{"compound": "Ba₂OTe", "space_group": "R3̄m, No. 166", "method": "DFT-r2SCAN", "calculated band gap [eV]": 1.36, "experiment": "Ba2OTe (P4/nmm): band gap = 2.93 eV (single crystal, optical absorption edge)"}
{"compound": "K₃W₂Co₄As₆", "space_group": "C2/m, No. 12", "method": "DFT-r2SCAN", "density [g/cm³]": 6.29, "energy above competing phases [meV/atom]": 52, "cohesive energy [eV/atom]": 3.94, "states at Fermi level [per eV per atom]": 0.26}
{"compound": "CoCuGa₃", "space_group": "P3m1, No. 156", "method": "DFT-PBE", "net moment [μB per atom]": 0.00}
{"compound": "(202̄1)-oriented ReSiB₂P₃ surface", "space_group": "P6₃mc, No. 186", "method": "DFT-r2SCAN", "remark": "may be polar", "surface energy [J/m²]": 2.25}